First-principles data

Rh2Cd3AuZn6 (I4mm) by PET-OMat-S (machine-learned potential) → heat of formation -0.16 eV/atom
Ag1 Au2 (C2/m) by SevenNet-l3i5 (machine-learned potential) → V/N 18.1 Å3/atom
Cs1 H2 Pt1 (Cmcm), on the lattice of FrPtH2 by HSE (remark: without LO-TO splitting) → highest-frequency Γ mode without LO–TO splitting 1596 cm-1
Au1 Cu1 Mg4 (I422) by GGA-PBEsol → heat of formation -0.28 eV/atom
As4 Ga3 In2 Sb1 (R3m), +1% biaxial strain in the (0001) plane by GGA-PBEsol → V/N 26.4 Å3/atom
Al1 Ga4 In1 P6 (P3m1) by GGA-PBEsol (remark: without LO-TO splitting) → highest-frequency Γ mode without LO–TO splitting 443 cm-1
Bi1 La1 O4 (I4₁/a), on the lattice of LaSbO4 by GGA-PBEsol → calculated direct band gap 1.264 eV
A15 Nb₃Rh by mBEEF → V/N 16.7 Å3/atom; vs measured: volume = 16.73 Å³/atom (diffraction)
Al2 O5 Zr1 (Cmcm), +0.5% biaxial strain in the (001) plane by r²SCAN → V/N 11.2 Å3/atom
TiW2MoSi8 (Cmmm) by PET-OMat-S (machine-learned potential) → V/N 13.8 Å3/atom
Ag2 Cd1 Se2 Sn1 Te2 (Fmm2) by PET-OMAD-S (machine-learned potential) → K_0 46 GPa
CaPdAu4 (F-43m) by rSCAN (remark: doubtful: it includes the strain energy of another functional's geometry) → heat of formation -0.41 eV/atom
B2 Ga1 La2 N2 Ni1 (P4̄m2) by HSE → frequency of the lowest Γ-point optical mode (negative values denote imaginary frequencies) 107.2 cm-1
Co1 Ni2 Ru1 Si8 (P4/mmm) by r²SCAN+SOC → calculated bandgap energy 0.00 eV
Nb2TaMo (Pmmm), on the lattice of Nb2WMo by vdW-DF2 (remark: without LO-TO splitting) → highest-frequency Γ mode without LO–TO splitting 233 cm-1
Ga3AlN2P2 (Cm), +1.5% uniaxial strain along [010] by B1WC → calculated direct band gap 1.038 eV